[MACE-MPA-0 (machine-learned potential)] Nb2Co2GeTi in Pmc21 (remark: without LO-TO splitting): highest Γ-point phonon frequency = 254 cm⁻¹
[CAM-B3LYP] rhombohedral LuNi2TaO6 in R3, no. 146 (remark: without LO-TO splitting): highest Γ-point phonon frequency = 784 cm⁻¹
[Stillinger-Weber (force field)] rhombohedral Cd4ZnS4Se in R3m, no. 160 (remark: without LO-TO splitting): highest Γ-point phonon frequency = 423 cm⁻¹
[MACE-MPA-0 (machine-learned potential)] MnNi3Pd in I4mm (remark: without LO-TO splitting): highest Γ-point phonon frequency = 219 cm⁻¹
[Tersoff (force field)] SiGe in P-6m2, +1.5% biaxial strain in the (10-10) plane (remark: without LO-TO splitting): highest Γ-point phonon frequency = 483 cm⁻¹; vs measured: Si0.5Ge0.5 (diamond-type random alloy, Fd-3m): highest zone-centre phonon 490 cm⁻¹ (film, 300 K, Raman scattering)
[PET-OMat-S (machine-learned potential)] monoclinic TiPtAl2 in P21/m, no. 11 (remark: without LO-TO splitting): highest Γ-point phonon frequency = 370 cm⁻¹
[PET-OMat-S (machine-learned potential)] trigonal Mn3Fe2Pt in P3m1, no. 156 (remark: not the ground state; without LO-TO splitting): highest Γ-point phonon frequency = 257 cm⁻¹
[MACE-MPA-0 (machine-learned potential)] rhombohedral La2MnAlO6 in R-3, no. 148 (remark: without LO-TO splitting): highest Γ-point phonon frequency = 566 cm⁻¹
[rev-vdW-DF2] rhombohedral tetraarsenic triselenide in R-3m, no. 166 (remark: without LO-TO splitting): highest Γ-point phonon frequency = 261 cm⁻¹
[MACE-MPA-0 (machine-learned potential)] rhombohedral YIn3Ge4O14 in R-3m, no. 166 (remark: without LO-TO splitting): highest Γ-point phonon frequency = 742 cm⁻¹
[MACE-MPA-0 (machine-learned potential)] orthorhombic InB3AsSb3 in Amm2, no. 38 (remark: without LO-TO splitting): highest Γ-point phonon frequency = 422 cm⁻¹
[PBEsol] monoclinic ScMnH5 in C2/c, no. 15 (remark: without LO-TO splitting): highest Γ-point phonon frequency = 2020 cm⁻¹